DFT results

Q: What does LDA+U give for PbVSe3 in Pm-3m (remark: not the ground state)?
A: The density of states within about 0.2 eV of the Fermi level is 0.843 states/eV per atom and the spin polarisation near the Fermi level is 67.65 %.

Q: What does GFN1-xTB (tight binding) give for NbWS4 in P-6m2 (+4.5% biaxial strain in the (0001) plane) (remark: without LO-TO splitting)?
A: The highest zone-center phonon is 401 cm-1.

Task: estimate the revTPSS result for Au in Fm-3m.
Answer: volume 17 Å³/atom
Measurements on Au (Fm-3m) find a volume of 16.96 Å³/atom (diffraction).

Q: What does DFT-PBEsol give for CdZn3S2Te2 in Cmm2 (P2 order)?
A: The volume is 25 Å³/atom.